Calculated properties

We ran DFT-r2SCAN on InRu₂Y₃ (P4/mmm) (biaxially strained by +2% in the (110) plane) and found that its unit cell dimension a is 3.469 angstrom, its c-axis length is 11.18 angstrom, its ρ_calc is 7.211 g/cm^3, its mean nearest-neighbour distance is 2.966 angstrom, its shortest center-to-vertex distance in the Y coordination polyhedron is 2.880 angstrom and its longest Y bond length in the first coordination shell is 3.469 angstrom. We ran r²SCAN+D3(BJ) on 1T-vanadium diselenide (P-3m1) (-1% [0001] uniaxial strain) and found that its unit cell dimension a is 3.406 angstrom, its c-axis length is 6.019 angstrom, its ρ_calc is 5.737 g/cm^3, its mean nearest-neighbour distance is 2.489 angstrom, its shortest center-to-vertex distance in the V coordination polyhedron is 2.489 angstrom and its longest V bond length in the first coordination shell is 2.489 angstrom. Experimentally, unstrained VSe2 (CdI2 type, P-3m1) has a = 3.353, c = 6.101 Å. When ZnCoZr (Cmcm) (+0.8% [001] uniaxial strain) is calculated with DFT-r2SCAN, the unit cell dimension a is 3.991 angstrom, the unit-cell edge length b is 8.920 angstrom, the c-axis length is 5.126 angstrom, the ρ_calc is 7.846 g/cm^3, the mean nearest-neighbour distance is 2.567 angstrom and the shortest center-to-vertex distance in the Zr coordination polyhedron is 2.654 angstrom. When TaZrSi (P4/nmm) is calculated with DFT-r2SCAN, the unit cell dimension a is 3.827 angstrom, the c-axis length is 7.436 angstrom, the ρ_calc is 9.156 g/cm^3, the mean nearest-neighbour distance is 2.744 angstrom and the minimum pair distance r_min around Ta sites is 2.706 angstrom. When ThNa₂Rb₂O₄ (C2/m) is calculated with DFT-r2SCAN, the unit cell dimension a is 13.11 angstrom, the unit-cell edge length b is 3.766 angstrom, the c-axis length is 9.223 angstrom, the ρ_calc is 4.837 g/cm^3, the mean nearest-neighbour distance is 2.423 angstrom and the ∠(a, c) of the conventional cell is 129.3 °. When InSnRbBr₄Cl₂ (C2) (biaxially strained by -1.6% in the (001) plane) is calculated with DFT-r2SCAN, the unit cell dimension a is 7.013 angstrom, the unit-cell edge length b is 12.69 angstrom, the c-axis length is 7.505 angstrom, the ρ_calc is 3.534 g/cm^3, the mean nearest-neighbour distance is 2.721 angstrom and the shortest center-to-vertex distance in the Rb coordination polyhedron is 3.262 angstrom. When Ge4C (R3m) (+1% biaxial strain in the (0001) plane) is calculated with DFT-r2SCAN, the unit cell dimension a is 3.758 angstrom, the c-axis length is 45.92 angstrom, the ρ_calc is 5.367 g/cm^3, the mean nearest-neighbour distance is 2.192 angstrom, the shortest center-to-vertex distance in the Ge coordination polyhedron is 1.987 angstrom and the longest Ge bond length in the first coordination shell is 2.452 angstrom. We ran DFT-r2SCAN on Zn₃Rh₆NbHf₂ (Immm) and found that its unit cell dimension a is 4.393 angstrom, its unit-cell edge length b is 6.195 angstrom, its c-axis length is 13.17 angstrom, its ρ_calc is 11.71 g/cm^3, its mean nearest-neighbour distance is 2.667 angstrom and its shortest center-to-vertex distance in the Rh coordination polyhedron is 2.650 angstrom. We ran DFT-r2SCAN on Au2CuSbSe4 (I-42m) (at 2 GPa) and found that its unit cell dimension a is 5.750 angstrom, its c-axis length is 11.97 angstrom, its ρ_calc is 7.513 g/cm^3, its mean nearest-neighbour distance is 2.451 angstrom, its shortest center-to-vertex distance in the Cu coordination polyhedron is 2.374 angstrom and its longest Cu bond length in the first coordination shell is 2.374 angstrom. When Al₄N₃P (P3m1) (at p = 3 GPa) is calculated with DFT-r2SCAN, the unit cell dimension a is 3.251 angstrom, the c-axis length is 10.70 angstrom, the ρ_calc is 3.066 g/cm^3, the mean nearest-neighbour distance is 1.934 angstrom, the shortest center-to-vertex distance in the Al coordination polyhedron is 1.885 angstrom and the longest Al bond length in the first coordination shell is 1.949 angstrom. When 4H-tin disulfide (-2.4% [11-20] uniaxial strain) is calculated with r²SCAN+D3(BJ), the unit cell dimension a is 3.652 angstrom, the c-axis length is 11.98 angstrom, the ρ_calc is 4.456 g/cm^3, the mean nearest-neighbour distance is 2.549 angstrom, the shortest center-to-vertex distance in the S coordination polyhedron is 2.548 angstrom and the longest S bond length in the first coordination shell is 2.582 angstrom. In experiments on unstrained SnS2 (4-layer polytype, P63mc), a = 3.647, c = 11.811 Å. In experiments on unstrained SnS2 (hexagonal, P-3m1), the density is 4.5 g/cm³. When Al₂Ga₃AsSb₄ (Imm2) (-1.5% [010] uniaxial strain) is calculated with DFT-HSE06, the unit cell dimension a is 4.287 angstrom, the unit-cell edge length b is 4.224 angstrom, the c-axis length is 30.45 angstrom, the ρ_calc is 4.969 g/cm^3, the mean nearest-neighbour distance is 2.603 angstrom and the shortest center-to-vertex distance in the As coordination polyhedron is 2.523 angstrom. We ran DFT-PBEsol on Ba2FeLi (R3m) and found that its unit cell dimension a is 4.512 angstrom, its c-axis length is 24.27 angstrom, its ρ_calc is 3.929 g/cm^3 and its mean nearest-neighbour distance is 2.986 angstrom. When ZrY₂N₃ (P-3m1) is calculated with DFT-r2SCAN, the unit cell dimension a is 3.367 angstrom, the c-axis length is 8.319 angstrom, the ρ_calc is 6.325 g/cm^3, the mean nearest-neighbour distance is 2.358 angstrom, the shortest center-to-vertex distance in the Y coordination polyhedron is 2.401 angstrom and the longest Y bond length in the first coordination shell is 2.450 angstrom. When Ca₂BaSeO₆ (R-3) (biaxially strained by +1% in the (0001) plane) is calculated with DFT-r2SCAN, the unit cell dimension a is 6.040 angstrom, the c-axis length is 13.71 angstrom, the ρ_calc is 4.513 g/cm^3, the mean nearest-neighbour distance is 2.013 angstrom, the shortest center-to-vertex distance in the Se coordination polyhedron is 1.823 angstrom and the longest Se bond length in the first coordination shell is 1.823 angstrom. When IrSbP (P21/c) is calculated with DFT-r2SCAN, the unit cell dimension a is 6.245 angstrom, the unit-cell edge length b is 6.191 angstrom, the c-axis length is 6.264 angstrom, the ρ_calc is 10.23 g/cm^3, the mean nearest-neighbour distance is 2.421 angstrom and the ∠(a, c) of the conventional cell is 112.4 °. We ran DFT-r2SCAN on GaFe₃Si₂ (P6/mmm) (biaxially strained by +1.6% in the (0001) plane) and found that its unit cell dimension a is 4.994 angstrom, its c-axis length is 3.842 angstrom, its ρ_calc is 5.872 g/cm^3, its mean nearest-neighbour distance is 2.418 angstrom, its shortest center-to-vertex distance in the Si coordination polyhedron is 2.402 angstrom and its longest Si bond length in the first coordination shell is 2.402 angstrom. We ran DFT-r2SCAN on Hf₅CN₄ (I4/m) (at p = 6 GPa) and found that its unit cell dimension a is 7.150 angstrom, its c-axis length is 4.509 angstrom, its ρ_calc is 13.84 g/cm^3, its mean nearest-neighbour distance is 2.243 angstrom and its mean C-site bond distance (CN = 6) is 2.242 angstrom. We ran DFT-r2SCAN on AlCu₃ (I4/mmm) and found that its unit cell dimension a is 3.603 angstrom, its c-axis length is 7.426 angstrom, its ρ_calc is 7.497 g/cm^3 and its mean nearest-neighbour distance is 2.548 angstrom. When ZnSr₂PAs (Cmc2₁) is calculated with DFT-r2SCAN, the unit cell dimension a is 4.255 angstrom, the unit-cell edge length b is 16.22 angstrom, the c-axis length is 7.610 angstrom, the ρ_calc is 4.383 g/cm^3 and the mean nearest-neighbour distance is 2.727 angstrom. We ran DFT-r2SCAN on Ga3Al2Bi3Sb2 (C2) (+0.8% biaxial strain in the (001) plane) and found that its unit cell dimension a is 14.13 angstrom, its unit-cell edge length b is 6.326 angstrom, its c-axis length is 9.948 angstrom, its ρ_calc is 6.040 g/cm^3, its mean nearest-neighbour distance is 2.701 angstrom and its shortest center-to-vertex distance in the Ga coordination polyhedron is 2.675 angstrom. When Ni₄Sr₃BaSi₄ (I4mm) is calculated with DFT-r2SCAN, the unit cell dimension a is 5.690 angstrom, the c-axis length is 18.13 angstrom, the ρ_calc is 4.229 g/cm^3, the mean nearest-neighbour distance is 2.597 angstrom, the shortest center-to-vertex distance in the Ba coordination polyhedron is 3.344 angstrom and the longest Ba bond length in the first coordination shell is 4.030 angstrom. When NiNb₅ (Cmmm) (biaxially strained by +2% in the (001) plane) is calculated with DFT-r2SCAN, the unit cell dimension a is 4.663 angstrom, the unit-cell edge length b is 13.58 angstrom, the c-axis length is 3.238 angstrom, the ρ_calc is 8.472 g/cm^3, the mean nearest-neighbour distance is 2.741 angstrom and the shortest center-to-vertex distance in the Ni coordination polyhedron is 2.736 angstrom. We ran DFT-r2SCAN on GaV₃O₈ (Cm) and found that its unit cell dimension a is 11.94 angstrom, its unit-cell edge length b is 3.670 angstrom, its c-axis length is 6.421 angstrom, its ρ_calc is 4.325 g/cm^3, its mean nearest-neighbour distance is 1.783 angstrom and its ∠(a, c) of the conventional cell is 106.9 °.